First-principles data

ZnCd2MgO4 (Pm) ((100) plane strained biaxially by -0.8%) was studied in PBE+D4, where its hole conductivity effective mass (directional harmonic mean) equals 0.384 m₀.
Within SevenNet-0 (machine-learned potential), LaCsCl4 (R-3m) (at a pressure of 6 GPa) (remark: without LO-TO splitting) is found to have a highest phonon wavenumber at q = 0 (without LO–TO splitting) of 257 cm^-1.
Nb2Fe2CaO9 (Cmc21) was studied in r2SCAN, where its largest on-site spin moment equals 3.990 Bohr magnetons.
Within r2SCAN, Cu3AgNb2 (P3m1) is found to have a ρ_calc of 8.973 g/cm^3, a mean NN distance of 2.671 Å, a lattice parameter a of 2.757 Å, a cell parameter along the c axis of 13.62 Å and an average distance from the Nb site to its 12 nearest neighbors of 2.804 Å.
Within PBE, InLaSrO4 (I4mm) is found to have an electron effective mass m* of 0.37 m₀.
Within PET-OMAD-S (machine-learned potential), PdSe2 (Pa-3) (-0.8% uniaxial strain along [110]) is found to have an average volume per atom of 19.4 Å^3/atom. As measured, unstrained PdSe2 (Pbca) has a volume of 21.20 Å³/atom (diffraction).
Zr2CaBaO6 (Imm2) (-2.25% uniaxial strain parallel to [100]) was studied in PBE, where its lattice parameter a equals 5.784 Å, its lattice constant b equals 8.273 Å, its cell parameter along the c axis equals 5.908 Å, its ρ_calc equals 5.354 g/cm^3, its mean NN distance equals 2.183 Å and its shortest center-to-vertex distance in the O coordination polyhedron equals 2.080 Å.
phosphorus trioxide (Fd-3m) was studied in r2SCAN+D3(BJ), where its average volume per atom equals 16.4 Å^3/atom. As measured, P2O3 (P21/m) has a volume of 16.60 Å³/atom (diffraction).
Within r2SCAN+rVV10, HgZn3Te4 (R3m) (remark: doubtful: it includes the strain energy of another functional's geometry) is found to have an E_form of -0.42 eV per atom.
Within r2SCAN, IrTiSi2 (P21/m) ((001) plane strained biaxially by -1%) is found to have an average volume per atom of 14.1 Å^3/atom.
W2TaTiN4 (P3m1) was studied in r2SCAN, where its electronic DOS in a window of about ±0.2 eV centered on the Fermi energy equals 0.473 states/eV per atom.
LaZn2SbO6 (R-3) was studied in PBEsol, where its average volume per atom equals 13.5 Å^3/atom.
Within PBE, tin (Imma) ((001) biaxial strain, ε∥ = -4.5%, ε⊥ = 0) is found to have an electronic DOS in a window of about ±0.2 eV centered on the Fermi energy of 0.428 states/eV per atom, a Fermi-surface average of vF of 13.19 10⁵ m/s and a mean in-plane stress (negative in compression) of -7.394 GPa.
Al2Ga2As3Sb (Pm) was studied in r2SCAN, where its E_form equals -0.45 eV per atom.
Within PBEsol, rock-salt ScN (Fm-3m) is found to have an electronic DOS in a window of about ±0.2 eV centered on the Fermi energy of 0.029 states/eV per atom, a Voigt–Reuss–Hill shear modulus of 169.3 GPa, a Young's modulus (Voigt–Reuss–Hill average) of 402.6 GPa, a single-crystal elastic constant C11 of 437.5 GPa, a single-crystal elastic constant C12 of 105.0 GPa and a single-crystal elastic constant C44 of 171.4 GPa.
Sn2PbSrO6 (I-42m) was studied in PBE+D3, where its E_form equals -1.74 eV per atom.
Within PBE, RuTiBa2O6 (P4/mmm) (at a pressure of 2 GPa) is found to have an average volume per atom of 13.0 Å^3/atom.
Zr3VN4 (Cmmm) was studied in PET-OMat-S (machine-learned potential), where its lowest optical-branch frequency at the BZ center (negative for an imaginary mode) equals -54.03 cm^-1.
Within PET-OMat-S (machine-learned potential), Ni2CoCu3P3 (Amm2) (remark: without LO-TO splitting) is found to have a highest phonon wavenumber at q = 0 (without LO–TO splitting) of 374 cm^-1.
Within PW91, Ag2ZnGeS4 (I-42m) (remark: doubtful: it includes the strain energy of another functional's geometry) is found to have an E_form of -0.37 eV per atom. Experimentally, Ag2ZnGeS4 (phase not stated) has a formation enthalpy of -449.2 kJ/mol (298 K).
Within PET-OMat-S (machine-learned potential), a sheet of SnSe (-1% biaxial strain in its plane) (remark: without LO-TO splitting) is found to have a highest phonon wavenumber at q = 0 (without LO–TO splitting) of 192 cm^-1.
Within r2SCAN, ScYSi2O7 (C2) ((001) biaxial strain, ε∥ = +3.6%, ε⊥ = 0) is found to have a static dielectric constant κ of 11.9.
Co6FeMn (P4/mmm) was studied in PET-OMat-S (machine-learned potential), where its lowest optical-branch frequency at the BZ center (negative for an imaginary mode) equals 148.7 cm^-1.
Within PW91, Ag2AuSn (Pmm2) (on the lattice of Ag2CuSn) is found to have a calculated E_gap of 0.00 eV.
Within PET-OMat-S (machine-learned potential), VTi3Si8 (Cm) (remark: without LO-TO splitting) is found to have a highest phonon wavenumber at q = 0 (without LO–TO splitting) of 452 cm^-1.
AlIn2SbAs2 (P3m1) was studied in WC (remark: doubtful: it includes the strain energy of another functional's geometry), where its E_form equals -0.18 eV per atom.
GaYN2 (P4/mmm) was studied in SevenNet-0 (machine-learned potential), where its Voigt–Reuss–Hill shear modulus equals 97.75 GPa, its Young's modulus (Voigt–Reuss–Hill average) equals 251.6 GPa, its single-crystal elastic constant C11 equals 313.8 GPa, its single-crystal elastic constant C12 equals 119.1 GPa, its single-crystal elastic constant C13 equals 136.0 GPa and its single-crystal elastic constant C33 equals 369.7 GPa.
GaInCu2O4 (P-3m1) was studied in r2SCAN (remark: doubtful), where its hole conductivity effective mass (directional harmonic mean) equals 3.140 m₀.
GaPS2Se2 (P2/m) was studied in PBEsol, where its calculated E_gap equals 0.00 eV.
berlinite aluminum phosphate ((0001) biaxial strain, ε∥ = +2%, ε⊥ = 0) was studied in LDA, where its electron effective mass m* equals 0.53 m₀.
Within LDA, gamma-lithium phosphate is found to have an average volume per atom of 9.5 Å^3/atom. Experiment gives Li3PO4 (Pnma) a volume of 9.89 Å³/atom (diffraction).
Within HSE06@PBE, GeSnO4 (Cmmm) is found to have a calculated E_gap of 2.76 eV.